InAl<sub>4</sub>Sb<sub>5</sub> (11-20) surface (space group R3m, no. 160), 4.4 Å film
functional: DFT-LDA
IP: 5.26 eV

InP (110) surface, 12.5 Å film
functional: HSE06@PBE
IP: 5.58 eV
experiment: ionisation energy = 5.69 eV ((110) face, photothreshold)

SiO2 (space group Pna21), (010) surface, 10.6 Å film
functional: HSE06@PBE
IP: 9.41 eV
experiment: SiO2 (amorphous): ionisation energy = 9.4 eV

SrCdGeTe<sub>4</sub>, (100) film, about 13 Å thick (on the ordered crystal's own axes)
functional: DFT-LDA
IP: 5.54 eV

rhombohedral CrCl<sub>3</sub> (space group R-3, no. 148), sheet, 2 layers
functional: DFT-LDA
IP: 6.47 eV

NaKCl<sub>2</sub> (11-20) surface (space group R-3m, no. 166), 4.3 Å film
functional: HSE06@PBE
IP: 7.26 eV

alpha-MgH<sub>2</sub> (001) surface (space group P4<sub>2</sub>/mnm, no. 136), 9.0 Å film
functional: r2SCAN meta-GGA
IP: 5.74 eV

NaBaP (10-10) surface (space group P-62m, no. 189), 6.8 Å film
functional: DFT (PBE)
IP: 2.60 eV

BiSbSeTe<sub>2</sub> (space group R3m, no. 160), sheet, 2 layers
functional: PBEsol+D3(BJ)
remark: doubtful
IP: 5.38 eV

InGaPAs (010) surface (space group Pm, no. 6), 10.2 Å film
functional: HSE06@PBE
IP: 5.44 eV

InN (11-20) surface, 5.4 Å film
functional: PBE+D3
IP: 5.20 eV

In<sub>3</sub>AsSb<sub>2</sub> (010) surface (space group Imm2, no. 44), 20.7 Å film
functional: r2SCAN meta-GGA
IP: 4.78 eV

CoIrCl<sub>6</sub>, point defect In<sub>Ir</sub> in a sheet, 1 in 4
functional: WC
IP: 6.39 eV

InGaAl₂N₄ (space group P3m1, No. 156), (112̄0) surface plane, film 8.1 angstroms in thickness
functional: HSE06@PBE
IP: 6.24 eV

In2NSb (space group R3m), (11-20) surface, 3.9 Å film
functional: DFT (PBEsol)
IP: 4.97 eV

GaS (space group R-3m, no. 166), sheet, 3 layers
functional: PBEsol+D3
IP: 5.66 eV
experiment: GaS (P63/mmc): ionisation energy = 6.5 eV (ultraviolet photoemission in ultrahigh vacuum)